DFT results

Calculations on TiW (Pm-3m) (-2.4% uniaxial strain along [111]) with PW91 yield a calculated VBM–CBM gap of 0.00 eV.

With AM05, we obtain for SrRuO3 (I4/mcm) (+1.2% uniaxial strain along [100]) a calculated VBM–CBM gap of 0.00 eV. Experiment gives unstrained SrRuO3 (phase not stated) a band gap of 0 eV (metallic, no gap).

Calculations on InAlSb2 (P3m1, No. 156) with GW (G0W0 from PBE) yield a calculated VBM–CBM gap of 1.05 eV.

With HSE06@PBE, we obtain for SnSi4C5 (P3m1) a calculated VBM–CBM gap of 1.45 eV.

With r2SCAN, we obtain for Ga2AlN3 (Imm2) (+1% uniaxial strain along [010]) a calculated VBM–CBM gap of 2.90 eV. In the lab, Ga2AlN3 (alloy, P63mc) shows a band gap of 4.09 eV (film, photoluminescence peak).

Calculations on an isolated sheet of Fe2SSe (uniaxially strained by +3% along a shortest lattice vector, transverse dimensions unchanged) with PBE yield a calculated VBM–CBM gap of 0.00 eV.

With PBE, we obtain for TaNbAsP (Imm2) (-0.75% biaxial strain in the (001) plane) a calculated VBM–CBM gap of 0.00 eV.

Calculations on Y3Sc4InN8 (Pm) with HSE06 yield a calculated VBM–CBM gap of 1.50 eV.

Calculations on Cd2ZnSe3 (I-4m2, No. 119) (-3% (001) biaxial strain) with PBE0@PBE yield a calculated VBM–CBM gap of 2.13 eV. Measurements on unstrained Cd2ZnSe3 (alloy, P63mc) find a band gap of 1.99 eV (295 K, photoluminescence).

Calculations on an isolated sheet of Tl2ClI (under an in-plane biaxial strain of +6%) with HSE06@PBE yield a calculated VBM–CBM gap of 3.33 eV.

With LDA, we obtain for SnSi3 (Pmma, No. 51) (in the unit cell of GeSi3) a calculated VBM–CBM gap of 0.00 eV.

With HSE03, we obtain for rutile NiF2 a calculated VBM–CBM gap of 5.60 eV. As measured, it has a band gap of 9.0 eV.

Calculations on K2Te3 (Pnma, No. 62) (sheared by +2.4% between the [010] and [001] axes) with PBE0 yield a calculated VBM–CBM gap of 2.08 eV.

With GW (G0W0 from PBEsol), we obtain for Li2HfO3 (C2/m, No. 12) a calculated VBM–CBM gap of 6.23 eV.

Calculations on cubic Zr3N4 with PBEsol yield a calculated VBM–CBM gap of 0.76 eV. Experimentally, it has a band gap of 1.6 eV (cubic Th3P4 type, direct; spectroscopy combined with theory, soft X-ray spectroscopy).

Calculations on TlGaAlP3 (Imm2, No. 44) with HSE06@PBE yield a calculated VBM–CBM gap of 1.37 eV.

Calculations on A-type Y2O3 (P-3m1) (+3% shear strain between [11-20] and [0001]) with GLLB-SC yield a calculated VBM–CBM gap of 7.55 eV. Experimentally, unstrained Y2O3 (cubic, Ia-3) has a band gap of 5.6 eV.

Calculations on Ga3AlN4 (P3m1, No. 156) (uniaxial [0001] strain of +2%) with HSE06@PBE yield a calculated VBM–CBM gap of 3.18 eV. In the lab, Ga3AlN4 (alloy, P63mc) shows a band gap of 3.95 eV (film, 106 nm, 300 K, spectroscopic ellipsometry).

With GW (G0W0 from PBE), we obtain for TlCaF3 (Pm-3m) (on the lattice of CsCaF3) a calculated VBM–CBM gap of 7.03 eV.

With rSCAN, we obtain for MgZnO2 (R-3m, No. 166) a calculated VBM–CBM gap of 3.11 eV. In experiments on Mg0.5Zn0.5O (alloy), the band gap is 4.5 eV (film, metastable solid solution).

Calculations on W3Mo5N8 (P-3m1, No. 164) (at a pressure of 6 GPa) with PW91 yield a calculated VBM–CBM gap of 0.00 eV.

With GW (G0W0 from PBE), we obtain for alpha-GeTe (R3m) a calculated VBM–CBM gap of 0.38 eV. Experimentally, it has an optical gap of 0.8 eV (crystalline, approximate absorption edge, probably Burstein-shifted above the true gap).

With PBE, we obtain for a sheet of MnBi2S4 a calculated VBM–CBM gap of 0.89 eV.

Calculations on InGa2Sb3 (Cm, No. 8) with PBEsol yield a calculated VBM–CBM gap of 0.00 eV.

Calculations on rutile VO2 (P42/mnm) (spins alternating (101) planes) with r2SCAN yield a calculated VBM–CBM gap of 0.00 eV. Experiment gives VO2 (monoclinic M1, P21/c) an optical gap of 0.6 eV.

With vdW-DF-cx, we obtain for Mg2HgSn2S5 (I4/mmm, No. 139) a calculated VBM–CBM gap of 0.00 eV.

Calculations on rock-salt SrSe (Fm-3m) with GW (G0W0 from PBE) yield a calculated VBM–CBM gap of 3.57 eV. Experimentally, it has a band gap of 3.81 eV (NaCl type, single crystal, 2 K, indirect, X conduction band to Gamma valence band).

Calculations on an isolated sheet of ZrSnSe4 with PBE+SOC yield a calculated VBM–CBM gap of 0.00 eV.

With HSE06@PBE, we obtain for AlPO4 (I-4, No. 82) (uniaxial [110] strain of +2.4%) a calculated VBM–CBM gap of 7.48 eV. Measurements on unstrained AlPO4 (phase not stated) find an optical gap of 8.1 eV.

Calculations on rutile-type ZrO2 with HSE06 yield a calculated VBM–CBM gap of 5.29 eV. Experimentally, ZrO2 (phase not stated) has a band gap of 5.8 eV (gate oxide).

With LDA, we obtain for SrFe2SnO6 (P4/mmm, No. 123) (at a pressure of 8 GPa) a calculated VBM–CBM gap of 0.00 eV.

With PBE, we obtain for 3R-MoS2 a calculated VBM–CBM gap of 0.78 eV.